zinc-blende BP in F-43m, -2% uniaxial strain along [111] by DFT (PBEsol) -> bulk modulus 180 GPa; vs experiment: unstrained BP (F-43m): bulk modulus = 172 GPa
Ru$_{4}$TiAl$_{3}$ in Im$\bar{3}$m, no. 229 by MACE-MPA-0 (machine-learned potential) -> bulk modulus 189 GPa
ordered Si$_{0.5}$Ge$_{0.25}$Sn$_{0.25}$ in Pmm2, no. 25, under biaxial strain of +0.75% in the (001) plane by DFT (PBEsol) -> bulk modulus 68 GPa
ordered Sc$_{0.5}$In$_{0.5}$N in R3m, no. 160 by DFT (PBEsol) -> bulk modulus 142 GPa
rock salt LiCl in Fm$\bar{3}$m, no. 225 by PET-OMAD-S (machine-learned potential) -> bulk modulus 34 GPa; vs experiment: bulk modulus = 32.4 GPa
YTaO4 in I41/amd by DFT (PBE) -> bulk modulus 127 GPa
TlGaPAs in R3m by DFT (PBEsol) -> bulk modulus 61 GPa
half-Heusler MgPdSb in F-43m by DFT (PBEsol) -> bulk modulus 90 GPa
rock salt TiN, under 2.5 GPa by DFT (PBEsol) -> bulk modulus 313 GPa; vs experiment: TiN (rock-salt, Fm-3m) at ambient pressure: bulk modulus = 318 GPa
face-centered cubic Hf by PET-OMAD-S (machine-learned potential) -> bulk modulus 110 GPa; vs experiment: Hf (phase not stated): bulk modulus = 109 GPa (298 K, isothermal)
AgCu2Sn in P-6m2 by PET-OMat-S (machine-learned potential) -> bulk modulus 81 GPa
rock salt InP by PET-OMAD-S (machine-learned potential) -> bulk modulus 80 GPa; vs experiment: bulk modulus = 130 GPa (6-coordinate, high-pressure phase)
HfZr2C3 in I4/mmm by DFT (PBEsol) -> bulk modulus 242 GPa
L12 Pd$_{3}$Pt in Pm$\bar{3}$m, no. 221 by PET-OMAD-S (machine-learned potential) -> bulk modulus 220 GPa
PdNiSn2 in P-3m1 by PET-OMat-S (machine-learned potential) -> bulk modulus 107 GPa
PtK$_{2}$ in Fm$\bar{3}$m, no. 225 by DFT (PBEsol) -> bulk modulus 17 GPa
ordered ZnS$_{0.5}$Te$_{0.5}$ in P$\bar{4}$m2, no. 115, under biaxial strain of +1.2% in the (001) plane by DFT (PBEsol) -> bulk modulus 60 GPa
AgPt in P$\bar{3}$m1, no. 164 by PET-OMAD-S (machine-learned potential) -> bulk modulus 182 GPa
Na in Im-3m, started as bcc by PET-OMAD-S (machine-learned potential) -> bulk modulus 8 GPa; vs experiment: bulk modulus = 6.4 GPa (298 K, isothermal)
B1 ScSb by revTPSS -> bulk modulus 70 GPa; vs experiment: bulk modulus = 58 GPa (powder, synchrotron X-ray diffraction under pressure)
L12 TiRh$_{3}$ by DFT-LDA -> bulk modulus 277 GPa
AuCu3-type YSn3 in Pm-3m by DFT (r2SCAN) -> bulk modulus 63 GPa
ordered SrTe$_{0.75}$Se$_{0.25}$ in Pm$\bar{3}$m, no. 221 by PET-OMAD-S (machine-learned potential) -> bulk modulus 39 GPa
IrCu in P$\bar{6}$m2, no. 187 by DFT (r2SCAN) -> bulk modulus 258 GPa
α-alane (AlH$_{3}$) by DFT (PBEsol) -> bulk modulus 38 GPa; vs experiment: bulk modulus = 47.9 GPa (298 K, DAC XRD compression)
trigonal YOF by DFT (PBEsol) -> bulk modulus 144 GPa
defect chalcopyrite CdGa$_{2}$Se$_{4}$ by DFT (PBEsol) -> bulk modulus 36 GPa; vs experiment: bulk modulus = 41.5 GPa (experimental value quoted from Grzechnik et al.)
B2 ScRh by DFT (PBEsol) -> bulk modulus 154 GPa
KZnSb in P6$_{3}$/mmc, no. 194 by PET-OMAD-S (machine-learned potential) -> bulk modulus 27 GPa
Na$_{3}$Y$_{2}$LuS$_{6}$ in C2/m, no. 12 by DFT (PBEsol) -> bulk modulus 50 GPa
LaOs$_{2}$Si$_{2}$ in I4/mmm, no. 139 by DFT (PBEsol) -> bulk modulus 152 GPa
CsCl-type CaHg by PET-OMAD-S (machine-learned potential) -> bulk modulus 39 GPa